First-principles data

HSE06@PBE gives PbGeSeS3 (#1) a calculated band gap E_g of 1.5 eV.
r2SCAN gives Ti2O3 (#167) (remark: doubtful) a density of states N(E) averaged over approximately E_F ± 0.2 eV of 0.270 states/eV per atom.
PBEsol predicts that delta′-NbN (P63/mmc) has an enthalpy of formation of -1.2 eV per atom. In experiments on NbN (phase not stated), the formation enthalpy is -235.1 kJ/mol (298 K).
PBE gives MnCo (#123) (-3% biaxial strain in the (110) plane, other dimensions held) a DOS(E_F) of 0.991 states/eV per atom, an avg. Fermi velocity v_F of 3.865 10⁵ m/s, a degree of spin polarisation around E_F of 34.18 % and a largest atomic spin magnetic moment of 0.801 Bohr magnetons.
LAK gives CrTe2 (#205) (no spin) a ΔE vs. ferromagnetic start of 1928 meV per Cr atom.
r2SCAN gives ordered In0.5Al0.5As0.5Sb0.5 (#6) an enthalpy of formation of -0.3 eV per atom.
PBE gives TaTiO4 (Cmmm) a net spin moment of 0.1 Bohr magnetons per atom.
PBE gives trigonal Ti2C (#166) (-1.5% biaxial strain in the (10-10) plane, other dimensions held) a density of states N(E) averaged over approximately E_F ± 0.2 eV of 0.580 states/eV per atom, an avg. Fermi velocity v_F of 3.052 10⁵ m/s, an E(ε) − E(0) of 6.207 meV atom⁻¹ and an avg. in-plane stress (+ = tension) of -5.348 GPa.
PBE+D3(BJ) gives fcc Rb a mean atomic volume of 86 Å³/atom. Experimentally, Rb (Im-3m) has a volume of 88.70 Å³/atom (90 K, diffraction).
PBEsol gives KLaZrTiO6 (#10) (at 6 GPa) a mean atomic volume of 12 Å³/atom.
r2SCAN gives TiMo3N4 (#187) a density of states N(E) averaged over approximately E_F ± 0.2 eV of 0.424 states/eV per atom.
r2SCAN predicts that Al4Zr2C5 (R-3m) (-1.5% biaxial strain in the (0001) plane) has a density of states N(E) averaged over approximately E_F ± 0.4 eV of 0.154 states/eV per atom, an E(ε) − E(0) of 8.422 meV atom⁻¹ and an avg. in-plane stress (+ = tension) of -7.684 GPa.
SCAN predicts that Sr2PbZrO6 (#225) (at 5 GPa) has a conduction-band effective mass of 0.38 mₑ.
PBE predicts that LiScN2O7 (#5) has an enthalpy of formation of -0.9 eV per atom.
PBE gives LiNbBr3 (#194) a mean atomic volume of 34 Å³/atom.
PBEsol predicts that Na2TaO3 (#12) has an enthalpy of formation of -2.2 eV per atom.
r2SCAN predicts that Fe2IrNi3B6 (#38) has a net spin moment of 0.3 Bohr magnetons per atom.
PBEsol gives Nb2S5 (C2/m) an enthalpy of formation of -0.6 eV per atom.
r2SCAN+rVV10 gives HfSnS3Se (#156) (+2.4% uniaxial strain along [1-100]) a directional harmonic mean hole mass ⟨1/m_h*⟩⁻¹ of 0.340 mₑ.
r2SCAN gives ordered W0.5Mo0.5BiI (#187) a density of states N(E) averaged over approximately E_F ± 0.2 eV of 0.972 states/eV per atom.
MACE-MPA-0 (machine-learned potential) predicts that BaCaTi2O6 (I-42m) has a lowest zone-centre optic mode frequency (negative when imaginary) of -147.8 cm^-1.
PBE+D3 predicts that ordered In0.5Al0.5N (#160) (-1.6% uniaxial strain along [0001]) has a conduction-band effective mass of 0.13 mₑ.
PBE0 predicts that ordered Sr0.5Ba0.5HfO3 (#225) has a calculated band gap E_g of 6.0 eV.
HSE06@PBE gives Mo2SeTe3 (P-6m2) (-1% biaxial strain in the (0001) plane) a calculated band gap E_g of 0.8 eV.